Task: estimate the PBEsol result for a neutral B interstitial in Li11Mg (P-6m2) (48-atom cell).
Answer: DOS near EF (about ±0.4 eV) 0.442 states/eV per atom

Q: What does GFN1-xTB (tight binding) give for Si-site Ga (site 4 of 5) in ordered Ge0.1Si0.9 (I-4m2) (x_Ga = 5.56%)?
A: The calculated largest gap near EF is 0.217 eV and the calculated energy of the lowest unoccupied state relative to the highest occupied state is 0.000 eV.

Task: estimate the r²SCAN result for an ordered NbAs0.5P0.5(010) slab (Imm2) (15.3 Å thick film).
Answer: surface energy per unit area 2.63 J/m2

Q: What does PBEsol give for Zn2Al3 (Immm)?
A: The unit-cell parameter a is 2.782 angstrom, the lattice parameter b is 3.922 angstrom, the lattice constant c is 14.24 angstrom, the volumetric mass density is 4.526 g/cc, the avg. NN distance rNN is 2.782 angstrom and the shortest interatomic contact is 2.782 angstrom.

Q: What does PBEsol give for the (010) surface of TaPtAl2 (Pmc21) (11.3 Å film)?
A: The calculated band gap is 0.00 eV.

Task: estimate the r²SCAN result for Cd-site In in cubic spinel CdCr2O4 (sublattice concentration 1/4).
Answer: unit-cell parameter a 8.654 angstrom, average of the 4 shortest interatomic distances from the doping site 2.115 angstrom and change in average atomic volume 0.588 %

Task: estimate the HSE06@PBE result for a nanosheet of tetradymite-type Bi2Se2Te (layer count 3).
Answer: calculated band gap 1.06 eV
When bulk Bi2Se2Te (alloy, R-3m) is measured, the band gap is 0.25 eV (ARPES at 10-80 K).

Q: What does PBE give for a sheet of W2NbReS8 (remark: doubtful: it includes the strain energy of another functional's geometry)?
A: The ΔEf is -0.84 eV/atom.

Task: estimate the PET-MAD-S 1.6 (machine-learned potential) result for an ordered Sc0.5Al0.5N(11-20) slab (P3m1) (10.0 Å thick film).
Answer: surface energy per unit area 1.56 J/m2

Q: What does PBE give for a (110) film of MgZnO2 (about 8 Å thick ({100} on the underlying cubic axes), with Sn for the outermost Zn)?
A: The ionization potential (IP) is 4.48 eV.

Task: estimate the PBEsol result for Se-site Te in a sheet of GaSe (sublattice concentration 1/18) (remark: doubtful).
Answer: ionization potential (IP) 5.85 eV

Q: What does r²SCAN give for a neutral Y self-interstitial in LaYO3 (P2/m) (30 atoms per supercell, pure elements as reference)?
A: The defect formation enthalpy ΔHf is 5.50 eV.

Task: estimate the r²SCAN result for a neutral Fe vacancy in rhombohedral BiFeO3 (R3c) (30-atom cell) (remark: doubtful).
Answer: calculated largest gap near EF 0.329 eV

Task: estimate the PBEsol result for the (110) surface of Co2GaAl (P4/mmm) (4.0 Å film).
Answer: surface energy per unit area 2.22 J/m2

Q: What does PBEsol give for a B2 PdAl(110) slab (12.9 Å thick film)?
A: The DOS near EF (about ±0.2 eV) is 0.344 states/eV per atom.

Q: What does PBE give for an ordered CaSn0.5Ge0.5(010) slab (Amm2) (4.7 Å thick film)?
A: The DOS near EF (about ±0.2 eV) is 1.066 states/eV per atom.

Task: estimate the PBEsol result for TiV3Al2C2 (P3m1).
Answer: volume 12.1 Å^3/atom

Q: What does PBE give for a L21 CrFe2Al(110) slab (7.9 Å thick film) (remark: doubtful)?
A: The net magnetic moment μ is 0.20 μB/atom.

Task: estimate the PBEsol result for a C54 TiSi2(010) slab (8.2 Å thick film).
Answer: vacuum work function 4.57 eV
Experiment gives TiSi2 (Fddd) a work function of 3.95 eV.

Q: What does RPBE+D3 give for a sheet of Sb2Te3 (R-3m) (2 layers)?
A: The ionization potential (IP) is 4.54 eV.

Task: estimate the PBE result for a GaNbO4(010) slab (Cmmm) (10.0 Å thick film) (remark: doubtful: it includes the strain energy of another functional's geometry).
Answer: surface energy per unit area 0.23 J/m2

Task: estimate the PBEsol result for a rock salt PbSe(110) slab (15.4 Å thick film).
Answer: ionization potential (IP) 4.48 eV

Task: estimate the PBE+D3(BJ) result for a nanosheet of MoReS4 (Pm) (layer number N = 1).
Answer: avg. NN distance rNN 2.391 angstrom, out-of-plane distance between the outermost atoms 3.306 angstrom, unit-cell parameter a 3.100 angstrom and lattice parameter b 5.490 angstrom

Task: estimate the revPBE+D3(BJ) result for Bi2Sb6SeSTe10 (Pm).
Answer: ΔEf -0.19 eV/atom